First-principles data

DFT-r2SCAN gives ZrFe₂Si₂ (space group Pbcm, no. 57) (treated as non-magnetic) a volume of 13.0 Å³ per atom.

HSE06+D3 predicts that CsKSn₂O₃ (space group R3̄m, no. 166) has an enthalpy of formation of -1.50 eV atom⁻¹.

r2SCAN+D4 gives a (010)-oriented AsS surface (space group Pbcn, no. 60) an ionization energy of 5.02 eV.

Measurements on TlMo3Se3 (P63/m) find a band gap of 0 eV (a metal, no gap). DFT-HSE06 predicts that TlMo3Se3 (space group P63/m) has a calculated energy band gap of 0.00 eV.

r2SCAN+rVV10 gives AgMg2InSe4 (space group Cm) a ρ of 4.56 g/cc, an energy relative to competing phases of 36 meV per atom and a cohesive energy per atom of 3.48 eV atom⁻¹.

DFT-r2SCAN gives La₄ThN₅ (space group I4/m, no. 87) (treated as non-magnetic) an enthalpy of formation of -1.62 eV atom⁻¹.

DFT-HSE06 predicts that MgB₂C₂ (space group Pnnm, no. 58) has a calculated energy band gap of 2.20 eV.

DFT-r2SCAN gives a (001)-oriented low-temperature orthorhombic La₂CuO₄ surface an ionization energy of 4.39 eV.

RPBE gives Er₂CO (space group C2/c, no. 15) an E_ads(H) from RPBE of -0.65 eV.

r2SCAN, against HSE06's band edges gives a Mn_In center in In₂AlP₃ (space group I4̄m2, no. 119) an acceptor level position above Ev of 0.59 eV and an energy separation between the deepest defect level and the nearest band edge of 0.59 eV.

Measurements on Mg2SiO4 (forsterite, Pnma) find a band gap of 8.7 eV (300 K, normal-incidence specular reflectance). Measurements on Mg2SiO4 (olivine, Pnma) find a density of 3.21 g/cm³. DFT-HSE06 predicts that Mg2SiO4 (space group R-3) has a calculated Eg^dir of 6.11 eV, a ρ of 2.68 g/cc and an energy relative to competing phases of 22 meV per atom.

r2SCAN+rVV10 predicts that Ag2CdSiTe2Se2 (space group C2) has an Eb (hydrogenic donor) of 13.3 meV, a donor Bohr radius of 49.3 Å and a static dielectric constant for point-charge screening of 11.0.